| Compound | Symmetry | Theory | Atomic volume [Å³/atom] | expt. |
|---|---|---|---|---|
| Sn₂K | #194 | r2SCAN | 31.1 | - |
| PdCa₂H₄ | #139 | HSEsol | 12.1 | - |
| Ni2TaAl | Fm-3m | r2SCAN | 13.1 | - |
| TlMgSbO₄·6H₂O | #31 | r2SCAN+rVV10 | 10.1 | - |
| HfN | P63/mmc | r2SCAN | 11.6 | HfN (Fm-3m): volume = 11.53 Å³/atom (diffraction) |
| NaAs | #19 | r2SCAN+rVV10 | 23.6 | - |
| Ti₂Ce₅O₁₂ | #12 | r2SCAN | 14.3 | - |
| Ta3Si2 | P4/mbm | r2SCAN | 15.6 | - |
| potassium scandium molybdate | #164 | r2SCAN | 17.4 | - |
| NiFe2Ti3(PO4)6 | R3 | r2SCAN+U | 12.1 | - |
| Bi₄Ti₃Ca | #69 | r2SCAN+rVV10 | 24.0 | - |
| hexagonal GST-225 | - | r2SCAN+rVV10 | 30.2 | - |
| Ta2NbO7F | Cmmm | r2SCAN | 12.1 | - |
| In₃AsS₃ | #160 | r2SCAN | 26.6 | - |
| Ni7InAs2 | I4/mmm | r2SCAN | 12.9 | - |
| Ga₂Mn | #123 | r2SCAN | 16.0 | - |
| Mo₇Ti | #123 | r2SCAN | 15.6 | - |
| RuSc₂Si₂ | #12 | r2SCAN | 17.1 | - |
| TiHg₂O₄ | #95 | HSE06 | 13.6 | - |
| Heusler SnMnPd₂ | - | r2SCAN | 16.3 | volume = 16.25 Å³/atom (diffraction) |
| LaTiSbO6 | P312 | r2SCAN | 13.6 | - |
| terbium disulfide | #129 | r2SCAN+rVV10 | 19.6 | - |
| ErBa₂SbO₆ | #225 | HSE06 | 14.7 | volume = 14.80 Å³/atom (diffraction) |
| AlCdAgTe₃ | #8 | r2SCAN | 32.2 | - |
| ZrCu₄Se₄ | #121 | HSE06 | 21.4 | - |
| SnHf₄C₃ | #194 | r2SCAN | 14.9 | - |
| Pb₃HgHo₂ | #65 | r2SCAN | 26.7 | - |
| K2SO3 | P-3m1 | r2SCAN+rVV10 | 17.3 | - |
| In₃Y₉O₂ | #164 | r2SCAN | 24.0 | - |
| Co₃Mg₂O₈ | #12 | r2SCAN | 9.6 | - |
| Ti2ReTc | Fm-3m | r2SCAN | 14.9 | - |
| GaZn₂CuTe₄ | #121 | HSEsol | 27.3 | - |